Calculated properties

orthorhombic Li$_3$NbSe$_2$Te$_2$ [Cmm2] by rSCAN (remark: doubtful: it includes the strain energy of another functional's geometry) → energy of formation -1.00 eV/atom
tetragonal LaSbAs$_2$O$_8$ [I$\bar{4}$] by PBEsol0 (remark: doubtful: the cell and its end members may not have kept one structure) → energy of mixing from LaAsO4 and SbAsO4 in the I41/a structure 9.496 meV/atom
cubic Cs$_2$SrMnBr$_6$ [Fm$\bar{3}$m] by MACE-MPA-0 (machine-learned potential) (remark: without LO-TO splitting) → top optical phonon 167 cm-1
cubic Ag$_3$Cu [Pm$\bar{3}$m] by DFT (PBEsol) (remark: doubtful) → mean Fermi velocity 9.781 10⁵ m/s
LuTaO4 [C2/c], on the lattice of LaTaO4 by hybrid DFT (HSE06) → calculated band gap 5.72 eV
tetragonal Li$_2$HfZn$_3$ [P4/mmm] by hybrid DFT (HSE06) → volume 15.9 Å³/atom
base-centered orthorhombic (BCO) NiTi, -0.5% biaxial strain in the (001) plane by DFT (r2SCAN) → volume 13.5 Å³/atom; vs experiment: unstrained NiTi (P21/m): volume = 13.69 Å³/atom (diffraction)
hexagonal YCu$_2$Zn$_3$ [P6/mmm] by SevenNet-l3i5 (machine-learned potential) → volume 16.2 Å³/atom